Computed values

formula	symmetry	system	theory	remark	result	measured
Hf2TiRu3Fe3Pb3	Imm2	-	r2SCAN	-	theoretical density 13.04 g/cm3; ⟨dNN⟩ 2.718 Å; cell parameter a 4.481 Å; unit-cell parameter b 13.44 Å; lattice parameter c 6.336 Å; average Pb-site bond length (first coordination sphere) 2.886 Å	-
WRh	#51	-	r2SCAN	-	lowest ω_opt(Γ) (< 0 if imaginary) 74.15 cm^-1	-
VSn2S3Se3	R3	+2.4% biaxial strain in the (0001) plane	rVV10	without LO-TO splitting	maximum zone-center phonon frequency (no LO-TO splitting) 340 cm^-1	-
wurtzite silicon carbide	-	uniaxial strain ε = -0.8% along [1-100]	EDIP (force field)	-	cell volume per atom 10.3 Å³ per atom	unstrained SiC (P63mc): volume 10.34 Å³/atom (diffraction)
CsSrAlI6	#149	-	r2SCAN	-	heat of formation -1.49 eV atom⁻¹	-
HfZrCdAg	#99	-	PBEsol	-	bulk resistivity at room temperature 19.7 μΩ-cm	-
ordered In0.75Ga0.25N	#121	(001) in-plane biaxial strain of +1%	B3LYP	-	theoretical minimum direct energy gap 1.252 eV	-
GaAlNP	#160	-	r2SCAN+rVV10	-	theoretical bandgap 0.00 eV	-
AgIn2AsS2	#119	-	LDA	-	cell volume per atom 24.8 Å³ per atom	-
KAlGeO4	I-4	-	r2SCAN+D3(BJ)-ATM	-	me* 0.48 m_0	-
NbVO5	#129	at a pressure of 6 GPa	B1WC	-	theoretical bandgap 3.08 eV	-
ScGaAlN3	P63mc	-	PET-MAD-S 1.6 (machine-learned potential)	-	K0 174 GPa	-
KIrTe2	#194	-	RPA@r2SCAN	-	heat of formation -0.61 eV atom⁻¹	-
BaAg2Pb2	#139	-	r2SCAN-L	-	heat of formation -0.30 eV atom⁻¹	-
MgNaAgSnS4	#82	-	vdW-DF3-opt2	doubtful: the cell and its end members may not have kept one structure	mixing enthalpy with respect to I-4 MgAg2SnS4 and I-4 MgNa2SnS4 17.04 meV/atom	-
InGaPSb	Pmm2	-1.5% uniaxial strain along [100]	CHGNet 0.3.0 (machine-learned potential)	doubtful: it relaxed to a cell whose proportions differ from the given one's by over 8%	cell volume per atom 27.2 Å³ per atom	-
V3Cr	Fm-3m	-	vdW-DF3-opt2	-	density of states within about 0.4 eV of the Fermi energy 1.378 states/eV per atom; mixing energy relative to V and Cr in the Im-3m structure -34.22 meV/atom	-
PbHg2ZnTe4	#156	-	r2SCAN	-	theoretical density 6.789 g/cm3; ⟨dNN⟩ 2.807 Å; cell parameter a 4.543 Å; lattice parameter c 16.20 Å; Pb-site bond length averaged over the 4 nearest neighbours 3.150 Å	-
PbYAgS2Se	Cmcm	-	PBEsol	without LO-TO splitting	maximum zone-center phonon frequency (no LO-TO splitting) 268 cm^-1	-
CaZrPbO5	#2	-	r2SCAN	-	me* 0.47 m_0	-
ScPdSn	#216	constrained to the ScNiSn lattice	MS2	-	density of states within about 0.2 eV of the Fermi energy 0.829 states/eV per atom; Fermi velocity averaged over the Fermi surface 3.765 10⁵ m/s	-
Zr2Al	I4/mcm	+4.5% uniaxial strain along [100]	M11-L	-	density of states within about 0.2 eV of the Fermi energy 1.086 states/eV per atom	-
Mg2Zn2S3Se	#156	-	PET-OMat-S (machine-learned potential)	-	heat of formation -1.08 eV atom⁻¹	-
W2TiSi2C5	#160	-	HSE06	-	cell volume per atom 11.8 Å³ per atom	-
CdZnSe2	Pmc21	-	PET-OMAD-S (machine-learned potential)	-	cell volume per atom 25.1 Å³ per atom	-
HgSnSe	#156	-	AM05	-	cell volume per atom 27.0 Å³ per atom	-
RbNa2P	#166	-	CAM-B3LYP	-	theoretical bandgap 3.11 eV	-
thorium nitride fluoride	#166	(0001) in-plane biaxial strain of +2.25%	SevenNet-0 (machine-learned potential)	-	cell volume per atom 16.2 Å³ per atom	-
KZnP	#187	-	DSH	-	theoretical minimum direct energy gap 1.769 eV	-
Ti3Fe3Ir3InGa2	#44	-	AM05	-	heat of formation -0.57 eV atom⁻¹	-
Au2In5Sn3	#1	-	r2SCAN	-	cell volume per atom 24.9 Å³ per atom	-
NaAlSnTeSe3	P1	-	PET-OMat-S (machine-learned potential)	-	K0 17 GPa	-